At the DFT (r2SCAN) level, cubic Li-Mg-Zr compound LiMg$_{24}$Zr$_{4}$ in I$\bar{4}$3m shows a density of 2.44 g/cm³, an energy above competing phases of 86 meV/atom, a cohesive energy of 2.18 eV/atom and a states at Fermi level of 0.33 per eV per atom.
According to DFT (r2SCAN), BiGaO3 in P4mm (no spin) has a density of 8.47 g/cm³ and a cohesive energy of 4.40 eV/atom.
At the r2SCAN+rVV10 level, hexagonal Th$_{2}$Se$_{3}$S in P$\bar{6}$2m shows a volume of 24 Å³/atom.
According to r2SCAN+rVV10, TlF in P63/m has an energy above competing phases of 72 meV/atom.
According to DFT (PBE), hexagonal K-Na-Au compound K$_{2}$Na$_{2}$Au$_{3}$ in P6/mmm has a volume of 26 Å³/atom.
According to DFT (r2SCAN), orthorhombic manganese tungsten nitride (MnWN$_{2}$) in Pbcm has a largest atomic moment of 3.85 μB, a magnetisation of 0.00 T and a lead of parallel spins over the best other order of -293 meV per magnetic atom.
At the DFT (r2SCAN) level, orthorhombic Pd-Pt-Al compound PdPtAl in Pnma shows a volume of 14 Å³/atom.
According to DFT (PBE), Gd2NHCl2 in P-4m2 has a calculated band gap of 1.7 eV.
According to DFT (r2SCAN), trigonal barium nickel cobalt oxide (BaNi$_{2}$CoO$_{6}$) in P312 (remark: the magnetic order is undecided) has a net moment of 0.1 μB/atom.
According to DFT (r2SCAN), rhombohedral W$_{5}$Os$_{3}$B$_{2}$C$_{5}$ in R3m (spin-unpolarized) has an energy of formation of -0.1 eV/atom.
At the DFT (r2SCAN) level, tetragonal LaSbTe in P4/nmm shows a shear modulus of 29 GPa and a Young's modulus of 75 GPa.
At the DFT (r2SCAN) level, tetragonal Eu-Pd-Cd compound EuPd$_{2}$Cd$_{2}$ in I4/mmm shows a net moment of 1.4 μB/atom.
At the DFT (r2SCAN) level, hexagonal lutetium cobalt silicide (LuCoSi) in P6$_{3}$/mmc shows an energy of formation of -0.6 eV/atom.
At the r2SCAN+U level, rhombohedral barium nickel oxide (BaNi$_{4}$O$_{8}$) in R$\bar{3}$m shows an energy of formation of -1.2 eV/atom.
At the DFT (r2SCAN) level, Na2SiAs2 in Ibam shows a volume of 24 Å³/atom.
According to r2SCAN+rVV10, K2Zr(PO4)2 in P-3 has a calculated least direct gap of 5.44 eV.
At the r2SCAN+U level, orthorhombic rubidium nickel fluoride (RbNiF$_{4}$) in Pmma shows an energy of formation of -2.3 eV/atom.
According to r2SCAN+U, orthorhombic chromium fluoride (Cr$_{3}$F$_{7}$) in Cmcm has a largest atomic moment of 3.00 μB, a magnetisation of 0.00 T and a lead of parallel spins over the best other order of -48 meV per magnetic atom.
At the DFT (r2SCAN) level, monoclinic Ru$_{8}$B$_{7}$P in C2 shows a net moment of 0.0 μB/atom.
At the DFT (r2SCAN) level, MgTiS2 in R-3m shows a volume of 17 Å³/atom.
According to DFT (r2SCAN), Fe3Al2Si4 in Cmcm has an energy of formation of -0.3 eV/atom.
At the DFT (PBE) level, tetragonal NaB$_{5}$C in P4/nmm shows a net moment of 0.0 μB/atom.
In the lab, KNbF6 (P-4c2) shows a volume of 16.85 Å³/atom (diffraction). At the DFT (r2SCAN) level, KNbF6 in Fm-3m shows a volume of 24 Å³/atom.
At the DFT (r2SCAN) level, Cs3NbSn3Sb2 in Cmcm shows a net moment of 0.0 μB/atom.
According to DFT (r2SCAN), Ruddlesden–Popper Cs$_{2}$PbI$_{2}$Cl$_{2}$ has a net moment of 0.0 μB/atom.
At the r2SCAN+rVV10 level, hexagonal cobalt hafnium silicide (Co$_{2}$HfSi) in P6$_{3}$/mmc shows a volume of 13 Å³/atom.
According to DFT (r2SCAN), cubic gadolinium oxide (Gd$_{2}$O) in Pn$\bar{3}$m has a volume of 25 Å³/atom.
According to DFT (r2SCAN), hexagonal strontium gold silicide (SrAuSi) in P$\bar{6}$m2 has a volume of 25 Å³/atom.
At the r2SCANh level, rhombohedral CdCN$_{2}$ (cadmium carbodiimide) in R$\bar{3}$m shows an energy of formation of 0.0 eV/atom.
At the DFT (r2SCAN) level, Zr3TiOs3Si2 in P-62m shows a density of 10.54 g/cm³, an energy above competing phases of 83 meV/atom, a cohesive energy of 6.93 eV/atom and a states at Fermi level of 0.71 per eV per atom.
According to DFT (r2SCAN), cubic calcium bismuth iodide (Ca$_{3}$BiI$_{3}$) in Pm$\bar{3}$m has an electronic permittivity by r2SCAN of 5.60.
At the hybrid DFT (HSE06) level, monoclinic bismuth aluminum oxide (BiAlO$_{3}$) in Cm shows a calculated least direct gap of 3.68 eV.